HSE06@PBE gives MgCdZn2Te4 in Cm (+1.5% biaxial strain in the (001) plane) a computed bandgap of 1.90 eV.
DFT-PBEsol gives monoclinic BaCaMg4As4 in P2/m, No. 10 an average electron effective mass of 0.34 m₀.
DFT-PBEsol gives hexagonal Cd2AsBr in P-6m2, No. 187 a N(E) within ~0.2 eV of E_F of 0.276 states/eV per atom and an average Fermi velocity of 4.588 10⁵ m/s.
DFT-HSE06 predicts that Pb2SSe in R-3m (+2% biaxial strain in the (11-20) plane) has a computed minimum direct band gap of 0.989 eV. In the lab, unstrained PbS0.5Se0.5 (alloy, Fm-3m) shows a band gap of 0.33 eV (300 K).